- tetragonal MoW8 in No. 139, neutral missing W atom (next to 2 Mo and 6 W), 27-atom simulation cell: r2SCAN meta-GGA density of states N(E) averaged over approximately E_F ± 0.4 eV 0.518 states/eV per atom
- hexagonal SnZr2 in No. 194, substitutional Mo impurity at the Zr site (11-fold site), site fraction 1/24: DFT-LDA density of states N(E) averaged over approximately E_F ± 0.4 eV 0.753 states/eV per atom
- UPd2Al3 in P6/mmm: r2SCAN meta-GGA (remark: not the ground state) density of states N(E) averaged over approximately E_F ± 0.4 eV 0.605 states/eV per atom, spin polarisation near the Fermi level 37.61 %, largest atomic spin magnetic moment 2.421 Bohr magnetons [lab value: ordered moment 0.85 μB (hexagonal, for U)]
- triclinic Ca3Ga3Si in No. 2, neutral missing Ga atom (next to 2 Ga), 28-atom simulation cell: HSE06 hybrid DFT density of states N(E) averaged over approximately E_F ± 0.4 eV 0.405 states/eV per atom
- rhombohedral As4GeS3Y8 in No. 166: OFR2 density of states N(E) averaged over approximately E_F ± 0.4 eV 0.237 states/eV per atom
- orthorhombic Ca2CuO3 in No. 71, substitutional Y impurity at the Ca site, x_Y = 25%: HSE06 hybrid DFT density of states N(E) averaged over approximately E_F ± 0.4 eV 0.197 states/eV per atom
- Ti5V3C4 in Cm: MS-B86bl density of states N(E) averaged over approximately E_F ± 0.4 eV 0.700 states/eV per atom
- Ag4CuAuN2Te8 in P-4: DFT-LDA density of states N(E) averaged over approximately E_F ± 0.4 eV 0.470 states/eV per atom
- tetragonal Ge2Pt7V in No. 139, substitutional Ti impurity at the vanadium site, site fraction 1/5: r2SCAN meta-GGA density of states N(E) averaged over approximately E_F ± 0.4 eV 0.480 states/eV per atom, spin polarisation near the Fermi level 26.32 %, total spin moment m_s of the cell 6.419 Bohr magnetons, largest atomic spin magnetic moment 1.676 Bohr magnetons
- orthorhombic Al3Zn3Zr2 in No. 47, neutral Zn-on-Zr antisite defect, 32-atom simulation cell: r2SCAN+SOC density of states N(E) averaged over approximately E_F ± 0.4 eV 0.313 states/eV per atom
- tetragonal Ga3NiRh2 in No. 123: OFR2 density of states N(E) averaged over approximately E_F ± 0.4 eV 0.459 states/eV per atom
- tetragonal ordered Mg0.5Zn0.5Sc in No. 99: DFT-LDA density of states N(E) averaged over approximately E_F ± 0.4 eV 1.004 states/eV per atom
- cubic K2O6RuSc in No. 225, substitutional La impurity at the Sc site, site fraction 1/4: AM05 density of states N(E) averaged over approximately E_F ± 0.4 eV 0.424 states/eV per atom
- tetragonal Al4CuRu in No. 139, substitutional Ag impurity at the Ru site, site fraction 1/4: OFR2 density of states N(E) averaged over approximately E_F ± 0.4 eV 0.402 states/eV per atom
- tetragonal Ni7Pd in No. 123, substitutional Pt impurity at the Ni site (site 3 of 4), x_Pt = 7.14%: DFT (PBEsol) density of states N(E) averaged over approximately E_F ± 0.4 eV 1.498 states/eV per atom, spin polarisation near the Fermi level -60.63 %, total spin moment m_s of the cell 9.181 Bohr magnetons, largest atomic spin magnetic moment 0.713 Bohr magnetons
- monoclinic Ag4Sr9YZn2 in No. 8, large pair separation: r2SCAN meta-GGA density of states N(E) averaged over approximately E_F ± 0.4 eV 0.819 states/eV per atom, pair interaction energy (negative = attractive) -0.049 eV
- monoclinic C4Nb3TaTi in No. 8: DFT (PBEsol) density of states N(E) averaged over approximately E_F ± 0.4 eV 0.427 states/eV per atom, ΔH_mix relative to TiNb4C4 (I4/m) and TiTa4C4 (I4/m) -1.526 meV per atom
- ScRhGaAl4 in P4/mmm, neutral Al vacancy, 28-atom cell: HSE06 hybrid DFT density of states N(E) averaged over approximately E_F ± 0.4 eV 0.294 states/eV per atom
- Ti6NbBi in Amm2: vdW-DF3-opt2 density of states N(E) averaged over approximately E_F ± 0.4 eV 1.230 states/eV per atom
- tetragonal CS3Sc4 in No. 139, substitutional Se impurity at the S site (site 2 of 2), site fraction 1/12: HSE06 hybrid DFT density of states N(E) averaged over approximately E_F ± 0.4 eV 0.289 states/eV per atom
- tetragonal AuCrPt6 in No. 123: OFR2 density of states N(E) averaged over approximately E_F ± 0.4 eV 1.107 states/eV per atom, spin polarisation near the Fermi level 27.71 %, largest atomic spin magnetic moment 2.616 Bohr magnetons
- SnGe7 in Pm: r2SCAN meta-GGA density of states N(E) averaged over approximately E_F ± 0.4 eV 0.043 states/eV per atom
- monoclinic CuV5 in No. 12: r2SCAN meta-GGA density of states N(E) averaged over approximately E_F ± 0.4 eV 1.119 states/eV per atom
- trigonal Al2C4Ta3Zr3 in No. 156, neutral missing Zr atom (site 1 of 3), 36-atom simulation cell: DFT (PBEsol) density of states N(E) averaged over approximately E_F ± 0.4 eV 0.320 states/eV per atom